[PBEsol+SOC] cubic Ti3CrN4 (space group Pm-3m, #221) (remark: doubtful: it includes the strain energy of another functional's geometry): mixing energy relative to TiN and CrN in the Fm-3m structure = -28.62 meV atom⁻¹
[vdW-DF-C09] Sc4ZnCd3Sn4 (space group Imm2): density of states within about 0.4 eV of the Fermi energy = 0.461 states/eV per atom
[DFT (PBEsol)] orthorhombic Sc2Se2Te (space group Immm, #71): ΔEf = -1.54 eV/atom
[vdW-DF-C09] orthorhombic Na2Al2PoTe3 (space group Fmm2, #42): volume = 28.9 Å³/atom
[PBEsol+SOC] NiRh5 (space group P-6m2) (remark: doubtful): magnetization M = 0.16 μB/atom
[DFT-LDA] orthorhombic Ba2MgCdGa6 (space group C222, #21): density of states within about 0.4 eV of the Fermi energy = 0.341 states/eV per atom, mixing energy relative to BaMgGa3 and BaCdGa3 in the I-4m2 structure = 0.699 meV atom⁻¹
[DFT (PBEsol)] hexagonal MgSn5 (space group P-62m, #189): density of states within about 0.2 eV of the Fermi energy = 0.519 states/eV per atom, isotropically averaged Drude plasma energy = 7.837 eV, intraband plasma frequency ωp (E ∥ ab) = 7.960 eV, intraband plasma energy for polarisation parallel to the c axis = 7.584 eV, direction-averaged resistivity scaling figure of merit (ρ0λ) = 8.820 10⁻¹⁶ Ω m², ρλ perpendicular to the c-axis = 8.668 10⁻¹⁶ Ω m²
[B1WC] monoclinic SrSn2Br5Cl (space group Cm, #8): calculated minimum direct band gap = 3.530 eV
[r2SCAN meta-GGA] tetragonal Pt2Au (space group I4/mmm, #139): min. optical phonon freq. at Γ (imag. as negative) = 79.67 cm-1
[HSE06 hybrid DFT] tetragonal MgZnSe2 (space group P-4m2, #115), 1:1 superlattice: calculated electronic band gap = 2.92 eV
[HSE06 hybrid DFT] orthorhombic Pb3SnS4 (space group Amm2, #38), -0.8% (001) biaxial strain: calculated electronic band gap = 1.14 eV
[r2SCAN meta-GGA] L10 VPt, +2% (001) biaxial strain: volume = 14.4 Å³/atom; vs expt.: unstrained VPt (P4/mmm): volume = 14.08 Å³/atom (diffraction)
[HSEsol] orthorhombic LaPd2Pt2Ag (space group Imm2, #44), at the lattice parameters of SrPd2Pt2Ag: density of states within about 0.2 eV of the Fermi energy = 0.572 states/eV per atom
[DFT (PBEsol)] orthorhombic MgCdZn2O4 (space group Pmm2, #25): bulk modulus B0 = 126 GPa
[WC] monoclinic CsCdClBr2 (space group P2_1/m, #11): ΔEf = -1.52 eV/atom
[HSE06 hybrid DFT] tetragonal Ba2NaAuO4 (space group P4/mmm, #123): ΔEf = -1.76 eV/atom